DFT-PBE gives AlVC2 in P3m1, no. 156 (+2% equibiaxial strain in (0001)) a calculated E_gap of 0.0 eV.
PET-OMat-S (machine-learned potential) predicts that Mg5S3SeTe in R3m, no. 160 has a C44 of 14.70 GPa.
LDA+U gives LiBiV4O12 in P-1, no. 2 (external pressure of 2.5 GPa) a volume per atom of 11 Å3/atom.
hybrid DFT (HSE06) predicts that Ti2SnO6 in C222, no. 21 has a calculated E_gap of 5.1 eV.
WC predicts that GaAlSb2 in P3m1, no. 156 has a calculated E_gap of 0.1 eV.
DFT-PBE predicts that fluorite-type CoSi2 in Fm-3m, no. 225 has a volume per atom of 13 Å3/atom. When CoSi2 (Fm-3m) is measured, the volume is 12.87 Å³/atom (diffraction).
DFT (LDA) predicts that YCuSe2 in P21/c, no. 14 (+3% equibiaxial strain in (100)) has an effective mass of electrons of 0.17 m_0.
DFT-PBE predicts that BaPdO2 in P4/mmm has a bulk modulus B of 96 GPa.